Calculated properties

When CoPd3 (#139) is calculated with r²SCAN, the volume is 14 Å³ per atom.
When Ca2CeZrAs4 (#10) is calculated with r²SCAN, the volume is 25 Å³ per atom.
We ran r²SCAN+rVV10 on AuSe4S2Cl2 (P-1) and found that its volume is 26 Å³ per atom.
When SrCu4BiP2 (#123) is calculated with r²SCAN, the volume is 18 Å³ per atom.
We ran r²SCAN on Y3Ni2AuIn3 (P-62m) and found that its volume is 21 Å³ per atom.
When Na2BaNp2O7 (#139) is calculated with r²SCAN+U, the volume is 16 Å³ per atom.
When HfFeZn11 (#12) is calculated with r²SCAN, the volume is 14 Å³ per atom.
When Pd2PtAgAu4 (P4/mmm) is calculated with r²SCAN, the volume is 16 Å³ per atom.
When Nb3Co3Ir2 (#47) is calculated with r²SCAN, the volume is 14 Å³ per atom.
We ran r²SCAN+rVV10 on LiCuGeS3 (#11) and found that its volume is 20 Å³ per atom.
We ran r²SCAN+rVV10 on Mn2PdTe4 (#227) and found that its volume is 26 Å³ per atom.
When EuPtGa (#62) is calculated with r²SCAN, the volume is 21 Å³ per atom.
We ran r²SCAN+rVV10 on K6Br5F (#12) and found that its volume is 32 Å³ per atom.
When RbCaMn2Cl8 (P-3) is calculated with r²SCAN+U+rVV10, the volume is 27 Å³ per atom.
We ran r²SCAN on ZrMo3Fe8 (#156) and found that its volume is 14 Å³ per atom.
We ran r²SCAN on Ca2AgGa3 (#8) and found that its volume is 21 Å³ per atom.
We ran r²SCAN+rVV10 on Rb3KCe2Se6 (#12) and found that its volume is 33 Å³ per atom.
When NaLi3TiS4 (P-43m) is calculated with r²SCAN, the volume is 23 Å³ per atom.
We ran r²SCAN+U on NaTl2Ni2F7 (I4/mmm) and found that its volume is 15 Å³ per atom.
When TiMo2GaC2 (#194) is calculated with r²SCAN, the volume is 12 Å³ per atom.
When Mg2CoCr3S8 (R-3m) is calculated with r²SCAN, the volume is 18 Å³ per atom.
When CaSn2S3 (I4/mmm) is calculated with r²SCAN, the volume is 24 Å³ per atom.
When Hf6PdTe2 (#189) is calculated with r²SCAN, the volume is 21 Å³ per atom.
When Nb2Cr4Al3C3 (#15) is calculated with r²SCAN, the volume is 12 Å³ per atom.
We ran r²SCAN on La2Rh5SnB2 (#127) and found that its volume is 16 Å³ per atom.
We ran r²SCAN on CaAg4Ge2 (Cmmm) and found that its volume is 20 Å³ per atom.
When CeNBr (P4/nmm) is calculated with r²SCAN+rVV10, the volume is 21 Å³ per atom.
When RuRhPt2 (#8) is calculated with r²SCAN, the volume is 14 Å³ per atom.
When Th3Ge2 (P4/mbm) is calculated with r²SCAN, the volume is 27 Å³ per atom. Measurements on Th3Ge2 (P4/mbm) find a volume of 26.51 Å³/atom (diffraction).
We ran r²SCAN+U on Ni3Cr2V(PO4)6 (#146) and found that its volume is 12 Å³ per atom.
When CaAcAgTe3 (#11) is calculated with r²SCAN+rVV10, the volume is 33 Å³ per atom.
When Ti2TaW6 (#12) is calculated with r²SCAN, the volume is 16 Å³ per atom.